Calculations on BiGa [P4/nmm, #129] with PBEsol yield a density of states within about 0.4 eV of the Fermi level of 0.334 states/eV per atom.
Calculations on Ge2Bi2Te5 [R3m, #160] (+2% biaxial strain parallel to (0001)) with rev-vdW-DF2 yield a volume of 32.6 Å³/atom.
With LDA, we obtain for VTaO4 [I41md] (+1% biaxial strain in the (001) plane) a magnetic moment of 0.33 μB/atom.
In experiments on FeNi3 (Pm-3m), the volume is 11.14 Å³/atom (diffraction). With WC, we obtain for L12 FeNi3 [Pm-3m, #221] a volume of 10.7 Å³/atom.
With PBE, we obtain for Zr3Si3N8 [P-6, #174] (+1.6% biaxial strain parallel to (0001)) a calculated smallest direct gap of 2.088 eV.
Calculations on PbGe11 [P3m1] with PET-OMAD-S (machine-learned potential) yield a shear modulus (Hill average) of 31.52 GPa, a Young's modulus (Hill average) of 79.78 GPa, an elastic constant C11 of 100.1 GPa, an elastic constant C12 of 36.54 GPa, an elastic constant C13 of 29.60 GPa and an elastic constant C33 of 119.2 GPa.
With LDA, we obtain for rock-salt ScSb [Fm-3m, #225] (+2% [001] uniaxial strain) a density of states within about 0.2 eV of the Fermi level of 0.189 states/eV per atom, a mean Fermi velocity of 6.835 10⁵ m/s, an energy relative to the unstrained cell of 4.662 meV/atom and a uniaxial stress, positive in tension of 3.122 GPa.
In the lab, unstrained Co3O4 (Fd-3m) shows a volume of 9.43 Å³/atom (296 K, diffraction). With PET-MAD-S 1.6 (machine-learned potential), we obtain for Co3O4 [Fd-3m, #227] (-1.5% [001] uniaxial strain) a volume of 9.0 Å³/atom.